Within GW (G0W0@LDA), ordered Hf0.5Zr0.5O2 (P-4m2) (ε_biax = +1% in the (001) plane) is found to have a calculated direct band gap of 6.003 eV.

BiNaS2 (I41/amd) was studied in HSE06@PBE, where its calculated direct band gap equals 1.232 eV. Experiment gives BiNaS2 (alloy, Fm-3m) a band gap of 1.4 eV (nanostructure, optical absorption).